At the PBE level, low cristobalite (silicon dioxide) (-1% axial strain in the [001] direction) shows an a-axis length of 5.088 Å, a cell parameter along the c axis of 7.039 Å, a D$_{calc}$ of 2.190 g cm⁻³, an average nearest-neighbor distance of 1.625 Å, a smallest first-neighbour distance of oxygen of 1.625 Å and a longest center-to-vertex distance in the O coordination polyhedron of 1.625 Å. As measured, unstrained SiO2 (P41212) has a = 4.982, c = 6.963 Å (338 K, diffraction). As measured, unstrained SiO2 (cristobalite, P41212) has a density of 2.26 g/cm³ (X-ray density, phase in fly ash sintered at 1200 C, X-ray diffraction).

At the MACE-MPA-0 (machine-learned potential) level, Al$_5$N$_2$P$_3$ (No. 44) (remark: without LO-TO splitting) shows a highest phonon wavenumber at q = 0 (without LO–TO splitting) of 616 cm^-1.

At the r²SCAN+rVV10 level, Mg4SSeTe2 (Amm2, no. 38) (remark: doubtful: it includes the strain energy of another functional's geometry) shows a formation energy from the elements of -1.26 eV/atom.

At the PBEsol level, VTaSe$_5$ (No. 107) (at a pressure of 4 GPa) shows an average volume per atom of 32.8 Å³ per atom.

According to PBEsol, Al$_6$NiCoRu$_4$ (No. 65) (+2% equibiaxial strain in (001)) (remark: doubtful) has a density of states within about 0.4 eV of the Fermi energy of 0.544 states/eV per atom, a spin polarization near E$_F$ of -4.95 % and a maximum local spin moment of 0.195 Bohr magnetons.

According to PBEsol, CdZnSeTe (Pmm2) (-2.4% biaxial strain in the (100) plane, other dimensions held) has a theoretical E$_g$ of 0.59 eV.

According to SevenNet-l3i5 (machine-learned potential), Al$_2$ScYN$_4$ (No. 25) (-2% equibiaxial strain in (001)) has an average volume per atom of 10.6 Å³ per atom.

According to PET-OMat-S (machine-learned potential), L11 PdPt (No. 166) (-2% equibiaxial strain in (0001)) has an average volume per atom of 15.1 Å³ per atom.

At the PET-OMat-S (machine-learned potential) level, SnFe$_2$BaO$_6$ (No. 123) shows a bulk elastic modulus of 140 GPa.

At the PBEsol level, SnCu$_3$Ag$_3$P (No. 25) shows a density of states within about 0.2 eV of the Fermi energy of 0.244 states/eV per atom.

At the PBE+D3(BJ) level, HfSeTe (P2/m) (-2.4% uniaxial strain along [100]) shows an average volume per atom of 26.1 Å³ per atom.

According to PBE, CuPt-ordered GaP$_{0.5}$As$_{0.5}$ (No. 160) (uniaxial ε_[11$\bar{2}$0] = +2%, ε$_⊥$ = 0) has a strain-induced change in total energy of 3.394 meV/atom and a stress along the uniaxial loading direction (positive for tension) of 2.567 GPa.

At the PBEsol level, cobalt monoboride (CoB) (No. 62) (-3.6% axial strain in the [100] direction) shows an average volume per atom of 7.5 Å³ per atom. In the lab, unstrained CoB (Pnma) shows a volume of 7.86 Å³/atom (diffraction).

According to PBE, Ni$_2$PtCo (No. 99) has a density of states within about 0.2 eV of the Fermi energy of 1.326 states/eV per atom, an average Fermi velocity of 2.749 10⁵ m/s, a spin polarization near E$_F$ of -69.64 %, a maximum local spin moment of 1.820 Bohr magnetons, a direction-averaged ω$_p$ of 6.084 eV and a free-carrier plasma energy in the ab plane of 6.493 eV.

According to WC, HfGeO4 (P-4m2) (at 16 GPa) has a theoretical E$_g$ of 1.25 eV.

According to PET-OMat-S (machine-learned potential), Ge7Si5 (P3m1) has a Voigt–Reuss–Hill shear modulus of 51.25 GPa, an E$_{Hill}$ of 123.3 GPa, a single-crystal elastic constant C11 of 145.4 GPa, a single-crystal elastic constant C12 of 35.71 GPa, a single-crystal elastic constant C13 of 26.92 GPa and a single-crystal elastic constant C33 of 153.1 GPa.

At the PBEsol level, SnTl$_2$Se$_3$ (No. 2) shows an average volume per atom of 29.1 Å³ per atom. Experiment gives SnTl2Se3 (Pnma) a volume of 29.10 Å³/atom (diffraction).

At the HSE06 level, PbRuSr$_2$O$_6$ (No. 87) shows a theoretical E$_g$ of 0.00 eV.

At the MACE-MPA-0+D3(BJ) (machine-learned potential) level, NaLaZr2O6 (P4/mmm) shows a bulk elastic modulus of 172 GPa.

At the PBE level, ordered Hf$_{0.25}$Zr$_{0.75}$O$_2$ (No. 38) (remark: doubtful) shows a hole effective mass (harmonic mean over directions) of 1.624 m_0.

According to PBEsol, Ba3Ga3Si2NbO14 (P321) has a m$_e$* of 0.90 m_0.

At the PBE level, VTiO$_4$ (No. 119) (-1% axial strain in the [001] direction) shows an average transverse strain of 0.278 %.

At the r2SCAN level, PbZrO2Se (P4/mmm) (at 10 GPa) (remark: doubtful: the cell may not be fully relaxed) shows a hole effective mass (harmonic mean over directions) of 0.171 m_0.

At the r2SCAN level, Sn$_6$Mn$_6$Mg (No. 191) (spin-polarized, FM) (remark: doubtful) shows a formation energy from the elements of -0.05 eV/atom.